First-principles data

DSH predicts that KHg₂Cl₅ in No. 71 has a theoretical band gap of 3.26 eV. r2SCAN+rVV10 predicts that Ta₃NbW₂Pt₂ in No. 25 has a volume of 16.6 Å³ per atom. r2SCAN gives ScRhGa in No. 62 (fixed ScRhSi cell) a theoretical band gap of 0.00 eV. LDA predicts that ZnIn2Se4 in P-42m has a volume of 25.6 Å³ per atom. Measurements on ZnIn2Se4 (I-4) find a volume of 26.60 Å³/atom (diffraction). r2SCAN predicts that Mn₂Au₁₀AlIn in No. 139 (spin-polarized, FM) has a formation energy of -0.19 eV per atom. r2SCAN predicts that Na₂CuCl₃ in No. 139 has a volume of 19.8 Å³ per atom. HISS+SOC predicts that Cd₃Zn₅S₆Te₂ in No. 156 has a theoretical smallest direct gap of 1.240 eV and a hole mass (harmonic mean over directions) of 0.306 m_e. HSE06+D3(BJ) gives C₄H₈N₂Se₄ in No. 12 a formation energy of 0.09 eV per atom. PET-OMat-S+D3(BJ) (machine-learned potential) predicts that InGa5Te3Se3 in Cm has a volume of 27.9 Å³ per atom. MACE-MPA-0 (machine-learned potential) predicts that TiWCo5RhAl4 in Pmmm has a volume of 12.7 Å³ per atom. r2SCAN predicts that Ba₃Bi₂C₇ in No. 139 has a volume of 19.9 Å³ per atom. r2SCAN gives Ca₂Y₃ScO₈ in No. 8 (remark: doubtful) a hole mass (harmonic mean over directions) of 1.403 m_e. LAK gives iridium(VI) oxide in No. 167 a density of states within about 0.4 eV of the Fermi level of 0.528 states/eV per atom. MACE-MPA-0 (machine-learned potential) gives IrCo₂Pt₂ in No. 85 a formation energy of 0.02 eV per atom. mBEEF gives SnPb₂STe₂ in No. 164 a mean electron effective mass of 0.15 electron masses. LDA predicts that WMnFeZn in F-43m has a net magnetic moment of 0.17 μB per atom. LAK predicts that Ba₂FePbO₆ in No. 225 (at a pressure of 12 GPa) (remark: not the ground state) has a net magnetic moment of 0.40 μB per atom. PBEsol predicts that RbLi₂SbCl₆ in No. 148 has a density of 2.519 g/cm³, a mean distance to the nearest neighbour of 2.616 Å, a lattice constant a of 6.496 Å, a lattice constant c of 23.47 Å and a mean distance from the Sb site to its 6 nearest neighbours of 2.648 Å. PET-OMat-S (machine-learned potential) gives Zr₂FeSi₂ in No. 12 a lowest optical phonon at the zone centre (negative if imaginary) of 127.2 cm⁻¹. PBEsol gives SiSn in No. 82 (biaxial ε∥ = -1.6%, (001) plane) (remark: doubtful: the gap is so narrow that the bands may be inverted) a mean electron effective mass of 0.25 electron masses. PBEsol gives MnIr₅Al₄ in No. 123 a formation energy of -0.78 eV per atom. PET-MAD-S 1.6 (machine-learned potential) predicts that MgAsF₅ in No. 71 has a volume of 13.5 Å³ per atom. r2SCAN gives LiZrCoSi in No. 216 (fixed LiZrIrSi cell) an elastic constant C44 of 55.65 GPa, a largest spin moment on one atom of 0.000 μB, a Poisson's ratio (Hill average) of 0.238, a longitudinal speed of sound in a polycrystal of 5.567 km/s, a transverse speed of sound in a polycrystal of 3.263 km/s and an elastic Debye temperature of 438.6 K. r2SCAN predicts that MgScAg₂ in No. 123 has a density of 6.199 g/cm³, a mean distance to the nearest neighbour of 2.909 Å, a lattice constant a of 3.359 Å, a lattice constant c of 6.767 Å and a mean distance from the Sc site to its 14 nearest neighbours of 3.117 Å.